Calculated properties

MEAM (force field) gives δ-Al3Pd2 (space group P-3m1) ((11-20) plane strained biaxially by -3%) an energy relative to the unstrained cell of 17.16 meV/atom and a mean in-plane stress, positive in tension of -6.593 GPa.
MACE-MPA-0 (machine-learned potential) predicts that PbRu3O8 (space group C2/m) has a volume of 12 Å³ per atom.
GFN1-xTB (tight binding) predicts that rock-salt titanium nitride ((110) plane strained biaxially by +0.75%) has an energy relative to the unstrained cell of 1.657 meV/atom and a mean in-plane stress, positive in tension of 2.845 GPa.
optB88-vdW gives CaHgBiF (space group P4/nmm) a volume of 23 Å³ per atom.
DFT (PBEsol) gives rhombohedral Br2HgNa (space group R-3m) a density of states within about 0.2 eV of the Fermi level of 0.935 states/eV per atom and a mean Fermi velocity of 1.997 10⁵ m/s.
DFT (r2SCAN) gives rhombohedral C5WZr4 (space group R-3m) (lattice fixed to that of WTi4C5) a density of states within about 0.2 eV of the Fermi level of 0.219 states/eV per atom.
Experiment gives Ta2NiS5 (Cmcm) a highest zone-centre phonon of 393 cm⁻¹ (the highest Raman-active mode, by Raman scattering, on a single crystal). PBE+D3(BJ) predicts that orthorhombic Ta2NiS5 (tantalum nickel sulfide) (space group Cmcm) (+1% biaxial strain parallel to (010), zero out-of-plane strain) (remark: without LO-TO splitting) has a top optical phonon of 393 cm⁻¹.
DFT (PBE) gives tetragonal AgAs2BaRh (space group I-4m2) ((001) plane strained biaxially by +1.5%) a lattice constant a of 4.496 Å, a lattice constant c of 11.32 Å, a density of 7.228 g/cm³, a mean distance to the nearest neighbour of 2.784 Å, a shortest distance from As to its first shell of neighbours of 2.598 Å and a longest distance from As to its first shell of neighbours of 2.598 Å.
PET-OMat-S (machine-learned potential) gives tetragonal ordered Ge0.3Si0.7 (space group I-4m2) a volume of 21 Å³ per atom.
GLLB-SC gives a free-standing 2D crystal of GeS (germanium monosulfide) (+1.2% equibiaxial in-plane strain) a mean electron mass of 0.48 electron masses.
DFT (r2SCAN) predicts that tetragonal Ru2TiW (space group P4/mmm) has a volume of 15 Å³ per atom.
DFT (PBEsol) predicts that WMo (space group Pmm2) (+1.2% uniaxial strain along [010]) (remark: doubtful) has an energy relative to the unstrained cell of 2.164 meV/atom.